Computed values

Task: estimate the HSEsol result for MgHgSe2 in Pm (remark: doubtful: it includes the strain energy of another functional's geometry).
Answer: energy relative to the Cm order 1.135 meV/atom

Q: What does BEEF-vdW give for tetragonal perovskite monostrontium ruthenate in I4/mcm?
A: The magnetic moment is 0.4 μB per atom.
In the lab, SrRuO3 (orthorhombic distorted perovskite (GdFeO3 type), Pnma) shows a saturation moment per atom of 0.28 μB (high-field magnetization).

Q: What does r2SCAN give for CsK2TlCl4 in P2/m (under biaxial strain of +0.5% in the (010) plane)?
A: The volume is 35 Å³ per atom.

Q: What does MS2 give for Be2CuScTe4 in I-42m (in the Be2CuGaTe4 lattice)?
A: The calculated smallest direct gap is 1.465 eV.

Q: What does r2SCAN give for Zr8Ir5RhNi2 in Cm?
A: The calculated band gap is 0.0 eV.

Task: estimate the PBEsol result for Ta12CoRh3 in Fm-3.
Answer: volume 16 Å³ per atom

Q: What does rVV10 give for C6H6N2O4S in Cc (4.5 GPa) (remark: doubtful)?
A: The electron effective mass is 3.93 electron masses.

Q: What does r2SCAN+D3(BJ) give for NbW2S5Te in Cm?
A: The formation energy is -0.9 eV per atom.

Q: What does PET-OMat-S (machine-learned potential) give for In3Au2Co2Sb3 in P3m1?
A: The lowest optical phonon at the zone centre (negative if imaginary) is 35.37 cm⁻¹.

Q: What does PBEsol give for Cs2LiScCl6 in Fm-3m (remark: doubtful)?
A: The hole mass (harmonic mean over directions) is 1.405 m_e.

Task: estimate the r2SCAN result for Ti2AlSi2 in Immm.
Answer: elastic Debye temperature 640.3 K

Q: What does r2SCAN give for Rb2SrCdSb2 in P-4m2 (on the lattice of Rb2SrCdAs2)?
A: The calculated band gap is 1.2 eV.